Simulation summary

Ag1 W5 (Cmmm, orthorhombic), (001)-plane biaxial strain: -2%
functional: DFT (r2SCAN)
computed bandgap: 0.0 eV

rock-salt barium oxide (Fm3̄m, cubic), (001)-plane biaxial strain: +1.2%
functional: hybrid DFT (HSE06)
computed bandgap: 3.2 eV
lab value: unstrained BaO (Fm-3m): band gap = 4.2 eV (single crystal)

Al5 Pd1 (I4/mcm, tetragonal)
functional: HSEsol
computed bandgap: 0.0 eV

F1 H4 K5 (C2/m, monoclinic)
functional: PET-MAD-S 1.6 (machine-learned potential)
lowest optical phonon frequency at Γ (imaginary shown as negative): 80.86 cm⁻¹

strontium pyrovanadate (C2/m, monoclinic)
functional: DFT (r2SCAN)
remark: without LO-TO splitting
ω_max(Γ): 921 cm⁻¹

Nb2 Ta1 (Cmmm, orthorhombic)
functional: MS1
average volume per atom: 18 A^3/atom

Au2 Ca1 Sr1 Zn1 (Imm2, orthorhombic)
functional: r2SCAN+SOC
average volume per atom: 24 A^3/atom

C1 N6 O1 (Pnma, orthorhombic), under 2 GPa pressure
functional: HSE06+D3(BJ)
remark: without LO-TO splitting
ω_max(Γ): 2370 cm⁻¹

Cd1 Mg4 S1 Te4 (Imm2, orthorhombic)
functional: MACE-MPA-0 (machine-learned potential)
highest zone-center phonon frequency of the computed cell: 312.5 cm⁻¹

Ga2 Ge2 In2 Se1 Te5 (Amm2, orthorhombic)
functional: DFT (r2SCAN)
remark: doubtful: the cell and its end members may not have kept one structure
formation energy referenced to the I4mm phases of InGeGaTe₃ and InGeGaSe₃: 13.65 meV atom⁻¹

Pb2Sn2HgSe5 (Cm)
functional: DFT (LDA)
effective mass of electrons: 0.21 m0

NaIn2SbTe2 (I-4m2)
functional: DFT (r2SCAN)
effective mass of electrons: 0.10 m0

Br1 Cl5 Fr2 Mn2 (Amm2, orthorhombic), +2.4% [100] uniaxial strain
functional: RS-DDH
remark: not the ground state
computed bandgap: 5.8 eV

MoSi2-type Ti₂Zn (I4/mmm, tetragonal)
functional: r2SCAN+SOC
formation energy per atom: -0.2 eV atom⁻¹

TiZn (P4/nmm)
functional: WC
remark: doubtful
density of states within about 0.2 eV of the Fermi energy: 0.860 states/eV per atom
mean Fermi speed: 2.660 10⁵ m/s

Hf2 Ir1 (I4/mcm, tetragonal)
functional: PET-MAD-S 1.6 (machine-learned potential)
formation energy per atom: -0.8 eV atom⁻¹

O5 Sr2 W1 (C2/c, monoclinic)
functional: DFT (PBEsol)
formation energy per atom: -2.8 eV atom⁻¹

1T-niobium ditelluride
functional: HSE12
density of states within about 0.2 eV of the Fermi energy: 0.485 states/eV per atom
mean Fermi speed: 5.893 10⁵ m/s

Ba2GaVO6 (Fm-3m), on the lattice of Ba2GaTaO6
functional: evGW@r2SCAN
computed Eg^dir: 3.501 eV

Cd3 In1 La6 (Pmm2, orthorhombic)
functional: DFT (r2SCAN)
formation energy per atom: -0.3 eV atom⁻¹

LGSe (P3m1, trigonal)
functional: PET-OMat-S (machine-learned potential)
C44: 7.64 GPa
ν (Hill average): 0.298
vL (polycrystal): 3.443 km s⁻¹
S-wave velocity of the polycrystalline material: 1.845 km s⁻¹
elastic Debye temperature θD: 212.2 K

ordered CaSe₀.₈Te₀.₂ (I4/m, tetragonal), (001)-plane biaxial strain: -2%
functional: DFT (PBEsol)
E(ε) − E(0): 8.891 meV atom⁻¹
⟨σ∥⟩ (tension positive): -2.838 GPa

FeSb2 (I4/mcm), on the lattice of FeBi2
functional: hybrid DFT (HSE06)
remark: doubtful; without LO-TO splitting
ω_max(Γ): 120 cm⁻¹
lab value: unstrained FeSb2 (orthorhombic Pnnm): highest zone-centre phonon = 269.1 cm⁻¹ (single crystal, 295 K, infrared reflectance)

Cs2NaLi3F6 (C2)
functional: DFT (r2SCAN)
highest zone-center phonon frequency of the computed cell: 531.8 cm⁻¹

Ag1 N1 Pt1 Sr2 (P4/mmm, tetragonal)
functional: mBEEF
average volume per atom: 23 A^3/atom

Au1 P1 Sr2 (Fm3̄m, cubic)
functional: DFT (PBEsol)
bulk modulus K: 51 GPa

Mg1 Pt1 Te1 (F4̄3m, cubic)
functional: DFT (PBEsol)
density of states within about 0.2 eV of the Fermi energy: 0.168 states/eV per atom
mean Fermi speed: 6.435 10⁵ m/s
Voigt–Reuss–Hill shear modulus: 30.45 GPa
aggregate Young's modulus Y (VRH): 82.86 GPa
C11: 136.1 GPa
C12: 80.35 GPa

S2 Te1 Zn3 (I4̄m2, tetragonal)
functional: DFT (LDA)
remark: without LO-TO splitting
ω_max(Γ): 320 cm⁻¹

C4 Hf1 Si2 Ti1 (P3m1, trigonal)
functional: DFT (PBEsol)
average volume per atom: 12 A^3/atom

Mg1 N1 O1 Sc1 (P4/mmm, tetragonal), +1.2% [001] uniaxial strain
functional: DFT (LDA)
average volume per atom: 10 A^3/atom

barium disilicide (P6₃/mmc, hexagonal)
functional: DFT (r2SCAN)
average volume per atom: 25 A^3/atom
lab value: BaSi2 (P-3m1): volume = 25.20 Å³/atom (diffraction)

Cd1 Li2 Se3 Si1 Te1 (Cm, monoclinic)
functional: SevenNet-l3i5 (machine-learned potential)
formation energy per atom: -0.8 eV atom⁻¹